We ran r²SCANh on cubic boron nitride and found that its E_f is -1.35 eV/atom. In the lab, BN (F-43m) shows a formation enthalpy of -266.8 kJ/mol (cubic (c-BN), 298 K, fluorine combustion calorimetry). When CuInS2 (copper indium disulfide) (space group Pmc2_1) is calculated with r²SCAN, the E_f is -0.64 eV/atom. As measured, CuInS2 (I-42d) has a formation enthalpy of -222 kJ/mol (give or take 0.034, from 902 to 1,110 K, by Knudsen-cell mass spectrometry). When PbTiO3 (lead titanium oxide) (space group R3m) is calculated with r²SCANh, the E_f is -2.54 eV/atom. Experiment gives PbTiO3 (macedonite, P4mm) a formation enthalpy of -1198.7 kJ/mol (298.15 K). We ran PBEsol on NaY2Hf4C2N5 (space group R-3m) and found that its E_f is -1.42 eV/atom. We ran r²SCAN+U on kagome-staircase nickel orthovanadate and found that its E_f is -1.90 eV/atom. We ran HSE06 on B2OS2 (space group Cmc2_1) and found that its E_f is -1.01 eV/atom. When NaCaB4C4 (space group I422) is calculated with r²SCAN, the E_f is -0.15 eV/atom. We ran r²SCAN on Pa2PbC (space group P-3m1) and found that its E_f is -0.35 eV/atom. When Pd5Au2O8 (space group Fdd2) is calculated with r²SCAN, the E_f is -0.42 eV/atom. When Tl2CuAuO2 (space group F222) is calculated with r²SCAN+U, the E_f is -0.54 eV/atom. When La2HgO4 (space group P-3m1) is calculated with r²SCAN, the E_f is -2.82 eV/atom. When Ba2WO5 (space group Cmc2_1) is calculated with r²SCAN, the E_f is -2.86 eV/atom. When Ga3N2O2F11 (space group C2/m) is calculated with r²SCAN+rVV10, the E_f is -2.11 eV/atom. When TiNbO4 (space group I4_1md) is calculated with r²SCAN+U, the E_f is -3.11 eV/atom. We ran r²SCAN+U on Pb2MnO4 (space group P42/mbc) and found that its E_f is -1.56 eV/atom. We ran r²SCAN+U on calcite-type ferric borate and found that its E_f is -2.19 eV/atom. We ran r²SCAN on Na2In2Bi2Sb5As (space group Pmn2_1) and found that its E_f is -0.24 eV/atom. We ran r²SCAN+rVV10 on PbHfS3 (space group Cmcm) and found that its E_f is -1.35 eV/atom. When MnV4S8 (space group F-43m) is calculated with r²SCAN, the E_f is -1.15 eV/atom. We ran r²SCAN on alpha-nickel monosulfide and found that its E_f is -0.49 eV/atom. When NiS (P63/mmc) is measured, the formation enthalpy is -92.8 kJ/mol (NiAs type, 298 K). We ran r²SCAN on MnNiAs (space group Pnma) and found that its E_f is -0.40 eV/atom. We ran r²SCANh on NaGaSe2 (space group I-42d) and found that its E_f is -1.05 eV/atom. When cubic zirconium pyrovanadate (space group Pa-3) is calculated with r²SCAN, the E_f is -2.90 eV/atom. When WRuB4 (space group P-6m2) is calculated with r²SCAN, the E_f is -0.31 eV/atom.